Calculated properties

Experimentally, NaSb (P21/c) has a band gap of 0.82 eV. Within HSE06@PBE, NaSb (P2₁/c) is found to have a calculated lowest direct bandgap of 1.083 eV.
When SnO2 (P42/mnm) is measured, the band gap is 3.3 eV (powder, diffuse-reflectance absorption edge). Within WC, cassiterite (tin dioxide) is found to have a calculated lowest direct bandgap of 0.286 eV.
In the lab, CdP2 (P43212) shows a band gap of 2.02 eV (single crystal, 293 K). orthorhombic cadmium diphosphide was studied in HSE06@PBE, where its calculated lowest direct bandgap equals 2.386 eV.
Within HSE03, Bi₂O₂S (bismuth oxysulfide) (I4/mmm) is found to have a calculated lowest direct bandgap of 2.163 eV.